Computed values

1. ScGaN2 in R-3m, neutral N-on-Ga antisite, 28-atom cell, from the pure elements: PBE (remark: doubtful: it includes the strain energy of another functional's geometry) E_form 5.23 eV
2. Ga2AlAs3 in P3m1: PBE+D3(BJ) calculated direct gap Eg,dir 0.475 eV
3. Au1 Co2 Mn1 in Pmm2: PBE atomic volume 13.5 Å3/atom
4. (100) TiAl3-type Pd₃In surface in I4/mmm, 6.1 Å film: PBEsol WF 4.77 eV
5. half-Heusler ScNiSb in F-43m: SevenNet-l3i5 (machine-learned potential) formation energy per atom -0.91 eV atom⁻¹
6. (11-20) Al2 As3 In1 surface in P3m1, 8.3 Å film: SCAN electron affinity (EA) 4.00 eV
7. SiTeS in I212121: PBE average distance d_avg from Te to the 2 nearest atoms 2.526 Å
8. Al2 Se1 Te1 in R3m, freestanding sheet, 2 layers: r2SCAN+rVV10 valence band maximum below the vacuum level 5.57 eV
9. Cu2 O2 Sr1 in I4₁/amd, point defect N_{O}, 25% N: PBE lattice parameter a 5.554 Å, cell length c 9.880 Å, ⟨dNN⟩ (dopant site, 2-fold coordination) 1.808 Å
10. (001) Nb5 Te4 surface in I4/m, 7.3 Å film: PBEsol average nearest-neighbour interatomic distance 2.752 Å, slab thickness d between the centres of the outermost atoms 5.931 Å, shortest interatomic distance d_min 2.725 Å
11. In3 La4 O12 Sc1 in P-1: PBE (remark: doubtful) hole effective mass mh* harmonically averaged over directions 2.977 m₀
12. alpha-Bi₂Pd: PBE lattice parameter a 12.92 Å, cell length b 4.342 Å, cell length c 5.756 Å, volumetric mass density 11.08 g/cc, average nearest-neighbour interatomic distance 2.885 Å, conventional unit cell angle β 103.2 ° [expt.: a = 12.75, b = 4.29, c = 5.67 Å (single crystal, single-crystal X-ray films, on the paper's own axes), density 11.5 g/cm³ (froodite, synthetic, measured)]
13. Al3 B4 Ga2 N12 Sc3 in P3: HSE06 (remark: doubtful: it includes the strain energy of another functional's geometry) energy of mixing ΔE_mix (reference states: ScGa₂AlN₄ and ScB₂AlN₄, both in space group P3m1) -9.445 meV atom⁻¹
14. PrH3O3 in P63/m: PBE atomic volume 9.9 Å3/atom
15. (11-20) Pd1 Zn1 surface in R-3m, 4.2 Å film: LDA WF 4.75 eV
16. Cd1 O4 Zn3 in R3m, point defect N_{O} (site 4 of 4), 25% N: LAK (remark: doubtful: the moment doesn't fit the electron count, so bands are partly filled on this k-mesh) total magnetization of the cell 0.702 Bohr magnetons, maximum local spin moment 0.401 Bohr magnetons
17. Al1 As1: SevenNet-0 (machine-learned potential) atomic volume 23.5 Å3/atom [expt.: volume 22.67 Å³/atom (diffraction)]
18. K2BrI in P4/mmm, (110) surface, 8.9 Å film: PBE electron affinity (EA) 1.95 eV
19. hcp Zn in P63/mmc: LAK calculated energy gap 0.00 eV [expt.: band gap 0 eV (a metal, no gap)]
20. Co1 Ni1 in R-3m, point defect v_{Co}[0], 32-atom cell, Ni-rich: r2SCAN E_form 1.65 eV
21. Ge1 Si1 W1 in I4mm: TPSS electronic DOS in a window of about ±0.4 eV centered on the Fermi energy 0.197 states/eV per atom
22. (11-20) Co1 Ni1 Pt1 surface in P3m1, 6.5 Å film: EAM (force field) surface energy per unit area 2.47 J/m²
23. Ir1 Pd2 Pt1 Si4 in Pm, point defect v_{Pd}[0] (next to 2 Pd, 2 Pt and 6 Si), 32-atom cell: r2SCAN electronic DOS in a window of about ±0.4 eV centered on the Fermi energy 0.221 states/eV per atom
24. NbN in Fm-3m: r2SCAN (remark: doubtful) electronic DOS in a window of about ±0.4 eV centered on the Fermi energy 0.511 states/eV per atom
25. Al1 Ga1 N2 in P3m1: LDA (remark: doubtful: it includes the strain energy of another functional's geometry) formation energy per atom -1.26 eV atom⁻¹
26. Se4 Sn1 Ta1 in P2/m, freestanding sheet, 1 layer: r2SCAN WF 5.37 eV
27. Mg3 S2 Te2 Zn1 in Cmm2, point defect v_{Te}[0], 32-atom cell: HSE06@PBE calculated width of the largest electronic gap close to EF 2.348 eV, calculated energy separation between the highest filled and lowest empty states 2.348 eV
28. In2V2O3S3 in C2, Cl substituting for S (4-fold site), 16.7% Cl: PBE electronic DOS in a window of about ±0.4 eV centered on the Fermi energy 0.416 states/eV per atom, spin polarization ratio near the Fermi energy 69.31 %, total magnetization of the cell 8.326 Bohr magnetons, maximum local spin moment 1.485 Bohr magnetons
29. (010) O4 Ti1 W1 surface in Cmmm, 10.4 Å film: PBE calculated energy gap 0.00 eV
30. Al1 O4 Sc1 Zn1 in R3m: MACE-MPA-0 (machine-learned potential) Voigt–Reuss–Hill shear modulus 67.23 GPa, E_Hill 178.4 GPa, elastic stiffness coefficient c11 270.1 GPa, elastic stiffness coefficient c12 125.0 GPa, elastic stiffness coefficient c13 118.9 GPa, elastic stiffness coefficient c33 276.3 GPa
31. C1 Hf5 N5 Nb1 in P3m1, vanadium on the Hf site (site 4 of 5), 1 in 15: PBE lattice parameter a 3.206 Å, cell length c 15.66 Å, ⟨dNN⟩ (dopant site, 6-fold coordination) 2.265 Å, relative change in volume per atom -1.065 %
32. rock-salt BaS in Fm-3m, N substituting for S, 12.5% N: PBEsol total magnetization of the cell 1 Bohr magnetons, maximum local spin moment 0.972 Bohr magnetons